First-principles data

[r2SCAN+rVV10] Fe₂TiO₅ in C2/c, vanadium substitutional on Ti, 1 in 4: computed largest eigenvalue gap in the neighborhood of the Fermi level = 0.592 eV, computed gap between the highest occupied and lowest unoccupied levels = 0.592 eV [measured: Fe2TiO5 (Cmcm): band gap 2.2 eV (n-type)]
[DSH+SOC] GaBP₂ in Pmc2₁, Sb_P center (site 2 of 2), 1 in 16: computed largest eigenvalue gap in the neighborhood of the Fermi level = 0.853 eV, computed gap between the highest occupied and lowest unoccupied levels = 0.853 eV
[HSE06] beta′-MoO₃, Y_Mo center (site 2 of 2), 1 in 8: computed largest eigenvalue gap in the neighborhood of the Fermi level = 1.246 eV, computed gap between the highest occupied and lowest unoccupied levels = 0.916 eV, maximum spin magnetic moment on a single atom = 0.655 μB [measured: undoped MoO3 (orthorhombic alpha-MoO3, Pnma): band gap 3.2 eV]
[HSE06] HfGe₃Si₂N₈ in R3m, neutral V_Ge center, 28-atom cell: computed largest eigenvalue gap in the neighborhood of the Fermi level = 2.513 eV, computed gap between the highest occupied and lowest unoccupied levels = 2.513 eV
[r2SCAN0] CdIn₂O₄ in I4₁/amd, Na_In center, 1 in 8 (remark: doubtful): computed largest eigenvalue gap in the neighborhood of the Fermi level = 1.754 eV
[HSE06] CdHgZn₃Te₅ in P1: computed largest eigenvalue gap in the neighborhood of the Fermi level = 1.443 eV, computed gap between the highest occupied and lowest unoccupied levels = 1.443 eV
[HSE06] Cd3Zn4Te7 in R3m, Cu substituting for Cd (site 2 of 3), 1 in 9 (remark: doubtful): computed largest eigenvalue gap in the neighborhood of the Fermi level = 1.468 eV, net spin magnetisation per cell = 0.000 μB, maximum spin magnetic moment on a single atom = 0.000 μB
[HISS] ordered Ga₀.₆₂₅Al₀.₃₇₅P in Cm: computed largest eigenvalue gap in the neighborhood of the Fermi level = 2.537 eV, computed gap between the highest occupied and lowest unoccupied levels = 2.537 eV
[MGGAC] ordered Sr₀.₂₅Ca₀.₇₅O in Pm3̄m, K_Sr center, 1 in 4: computed largest eigenvalue gap in the neighborhood of the Fermi level = 4.125 eV, computed gap between the highest occupied and lowest unoccupied levels = 0.000 eV
[LDA] Mg₃CdZn₂S₆ in R3m, Cl_S center (site 5 of 6), 1 in 18: computed largest eigenvalue gap in the neighborhood of the Fermi level = 1.679 eV, computed gap between the highest occupied and lowest unoccupied levels = 0.000 eV
[HSE06] AgZn2AlO4 in I-42m, Ge substituting for Al, 1 in 4: computed largest eigenvalue gap in the neighborhood of the Fermi level = 1.509 eV, computed gap between the highest occupied and lowest unoccupied levels = 0.000 eV
[GFN1-xTB (tight binding)] GeC in P3m1, P_C center (site 4 of 5), 1 in 15: computed largest eigenvalue gap in the neighborhood of the Fermi level = 1.486 eV, computed gap between the highest occupied and lowest unoccupied levels = 0.000 eV